Simulation summary

- W2MoSnC4 (P3m1): AM05 volume 12.9 Å³ per atom
- clausthalite (PbSe), -3.6% uniaxial strain parallel to [111]: PET-OMAD-S (machine-learned potential) volume 28.2 Å³ per atom; vs experiment: unstrained PbSe (Fm-3m): volume 28.67 Å³/atom (298 K, diffraction)
- LaPtGa3 (I4mm): hybrid DFT (HSE06) volume 20.1 Å³ per atom
- Sr2Zn3HgAl4 (Amm2): hybrid DFT (HSE06) volume 21.6 Å³ per atom
- NbSnS2Se2 (P-6m2), under 2 GPa pressure: DFT (LDA) volume 19.9 Å³ per atom
- Sr3In2O5Se (P4/mmm): SevenNet-0 (machine-learned potential) volume 18.1 Å³ per atom
- SrRu2S4O2 (C2): MACE-MPA-0 (machine-learned potential) (remark: doubtful: it relaxed to a cell whose proportions differ from the given one's by over 8%) volume 19.2 Å³ per atom
- Mn2N (P63/mmc), (0001) in-plane biaxial strain of +1.2%: TPSS volume 8.8 Å³ per atom
- TiCu5Sb (P4/mmm): DFT (PBEsol) volume 14.7 Å³ per atom
- Ba4LiAg3P4 (Imm2): MACE-MPA-0 (machine-learned potential) volume 26.1 Å³ per atom
- W3N (P6322): TM volume 13.2 Å³ per atom
- HfVF6 (Fm-3m): SevenNet-l3i5 (machine-learned potential) volume 17.5 Å³ per atom; vs experiment: volume 16.25 Å³/atom (diffraction)
- VCo3Te4 (P-43m): PET-OMat-S (machine-learned potential) volume 23.1 Å³ per atom
- CaMgPt2Al (I-4m2): PET-OMAD-S (machine-learned potential) volume 19.2 Å³ per atom
- wolframite-type GaTaO4, +0.5% uniaxial strain parallel to [100]: DFT (r2SCAN) volume 10.6 Å³ per atom
- orthorhombic As: r2SCAN+D3(BJ) volume 23.4 Å³ per atom; vs experiment: volume 22.13 Å³/atom (diffraction)
- CsPSSe2 (Immm), +0.8% uniaxial strain parallel to [100]: DFT (PBEsol) volume 32.0 Å³ per atom
- Ca2Zn2SiGe (C2/m): hybrid DFT (HSE06) volume 21.7 Å³ per atom
- C4F12P2 (P-1), under 0.5 GPa pressure: r2SCAN+D3(BJ) volume 12.8 Å³ per atom
- Cs2Na2SeIBr (I4mm): DFT (LDA) (remark: doubtful: it relaxed to a cell whose proportions differ from the given one's by over 8%) volume 38.9 Å³ per atom
- AgSn2Sb (R-3m): DFT (PBEsol) volume 25.3 Å³ per atom
- Si3C (P3m1), under 3 GPa pressure: PET-MAD-S 1.6 (machine-learned potential) volume 14.2 Å³ per atom
- BaAu2Cu3 (P6/mmm): DFT (LDA) volume 17.9 Å³ per atom
- MgSnPAs (I212121): DFT (r2SCAN) volume 26.3 Å³ per atom
- chalcopyrite AgGaSe2, +2.4% uniaxial strain parallel to [110]: hybrid DFT (HSE06) volume 25.3 Å³ per atom; vs experiment: unstrained AgGaSe2 (I-42d): volume 24.42 Å³/atom (diffraction)
- Ni3Si2 (R-3m): MACE-MPA-0 (machine-learned potential) volume 12.3 Å³ per atom
- Rh2Co3Ni (C2/m), +1% uniaxial strain parallel to [001]: SevenNet-l3i5 (machine-learned potential) volume 12.2 Å³ per atom
- Hg3As2I2 (C2/m): MACE-MPA-0+D3(BJ) (machine-learned potential) volume 30.8 Å³ per atom
- SnSTe (F-43m): HISS volume 28.7 Å³ per atom
- C54 TiSi2 (Fddd): SCAN+rVV10 volume 13.9 Å³ per atom; vs experiment: volume 14.14 Å³/atom (diffraction)
- ScRhCuAl (F-43m): optB88-vdW volume 15.2 Å³ per atom
- cuprite Cu2O, under 8 GPa pressure: HISS volume 12.3 Å³ per atom; vs experiment: Cu2O (Pn-3m) at ambient pressure: volume 12.97 Å³/atom (diffraction)